{"formula": "B2 YCu", "xc": "r2SCAN+rVV10", "net spin moment [Bohr magnetons per atom]": 0.00}
{"formula": "FePtSb4", "sg": "P2/m", "xc": "r2SCAN", "net spin moment [Bohr magnetons per atom]": 0.00}
{"formula": "Zr3Pd12Hg", "sg": "P4/mmm", "xc": "r2SCAN", "net spin moment [Bohr magnetons per atom]": 0.00}
{"formula": "LiMgSb", "sg": "P6_3mc", "xc": "r2SCAN+rVV10", "net spin moment [Bohr magnetons per atom]": 0.00}
{"formula": "Cu2HgSiSeS3", "sg": "Cm", "xc": "r2SCAN+rVV10", "net spin moment [Bohr magnetons per atom]": 0.00}
{"formula": "C6H12O", "sg": "Pc", "xc": "r2SCAN+rVV10", "net spin moment [Bohr magnetons per atom]": 0.00}
{"formula": "Sr2FeAl3O8", "sg": "P21", "xc": "r2SCAN+U", "remark": "the magnetic order is undecided", "net spin moment [Bohr magnetons per atom]": 0.00}
{"formula": "Ca3ScCrO6", "sg": "R-3c", "xc": "r2SCAN", "net spin moment [Bohr magnetons per atom]": 0.00}
{"formula": "Fe3Ga4", "sg": "C2/m", "xc": "r2SCAN", "net spin moment [Bohr magnetons per atom]": 0.00, "observed": "net moment 0.643 μB/atom (at a low temperature, from the saturation magnetisation, on a single crystal)"}
{"formula": "Ca24Co5InO36", "sg": "P-3", "xc": "r2SCAN+U", "remark": "the magnetic order is undecided", "net spin moment [Bohr magnetons per atom]": 0.06}
{"formula": "Zn24PaV15O64", "sg": "Cm", "xc": "r2SCAN", "net spin moment [Bohr magnetons per atom]": 0.00}
{"formula": "Sn8WO12(SO4)7", "sg": "C2", "xc": "r2SCANh", "net spin moment [Bohr magnetons per atom]": 0.00}